1. Rb2TeBr6 (I4/m): evGW@r2SCAN calculated band gap 4.10 eV; vs experiment: Rb2TeBr6 (Fm-3m): optical gap = 2.0 eV (300 K, diffuse reflectance)
2. NaPt3B (P6/mmm): LDA calculated band gap 0.00 eV
3. CaYZn2Ge2 (P-3m1): HSE06 lowest optical phonon at the zone centre (negative if imaginary) 81.38 cm⁻¹
4. ClGeI (Pnma, #62), with the lattice vectors of SnClI: r2SCAN+rVV10 lowest optical phonon at the zone centre (negative if imaginary) 22.18 cm⁻¹
5. NiPtAu2 (P2/m): r2SCAN density 17.37 g/cm³, mean distance to the nearest neighbour 2.780 Å, mean distance from Pt to its 12 nearest neighbours 2.798 Å, mean distance from Ni to its 12 nearest neighbours 2.798 Å
6. rock-salt lead selenide (Fm-3m, #225), -1.2% (110) biaxial strain: r2SCAN lowest optical phonon at the zone centre (negative if imaginary) 25.55 cm⁻¹
7. CsRbTe (P4/nmm, #129): SCAN calculated band gap 2.00 eV
8. CdGeIn4O8 (R3m, #160): PBEsol (remark: doubtful) static permittivity 21.5
9. Nb3O10V (Pm, #6): r2SCAN+rVV10 (remark: doubtful: it includes the strain energy of another functional's geometry) energy of formation -2.84 eV/atom
10. H6InKRu (P312, #149): PBEsol volume 12.8 Å³/atom
11. SeTeZn2 (I-42d, #122): Stillinger-Weber (force field) (remark: without LO-TO splitting) top optical phonon 318 cm-1
12. HfN4NbTa2 (Pmm2, #25): HSE06 energy of formation -1.28 eV/atom